At the PET-OMat-S (machine-learned potential) level, a (100)-oriented surface of marcasite-type ruthenium diantimonide (15.0 Å thick film) shows a surface energy of 1.56 J/m2. At the SevenNet-0 (machine-learned potential) level, a (100)-oriented surface of HfZr5Au2Ag (Fmm2, orthorhombic) (6.9 Å thick film) shows a surface energy of 1.37 J/m2. According to hybrid DFT (HSE06), a sheet of HfSn4S10 (C2/m, monoclinic) (2 monolayers) (remark: doubtful: the k-mesh, or the interpolation on it, may be too coarse) has an ionization energy of 7.29 eV. At the DFT (r2SCAN) level, a (010)-oriented surface of RhCo (Amm2, orthorhombic) (5.5 Å thick film) shows a net magnetic moment of 1.54 μB/atom. At the HSE06@PBE level, a sheet of Sn4S3Se (Pm, monoclinic) (1L nanosheet) shows a calculated band gap of 1.36 eV. Measurements on SnS0.75Se0.25 (alloy, orthorhombic, Pnma) find a smallest direct gap of 1.2 eV (film, UV-Vis transmission). According to PBE+D3(BJ), a (001)-oriented surface of AlCu (Pmmn, orthorhombic) (20.7 Å thick film) has a work function of 4.13 eV. According to DFT-PBEsol, Nb5Se2S2 (C2/m, monoclinic) has a density of states within about 0.2 eV of the Fermi level of 0.531 states/eV per atom. According to DFT-PBE, the (10-10) surface of CuNiTe2 (P-3m1) (10.8 Å film) has a work function of 4.78 eV.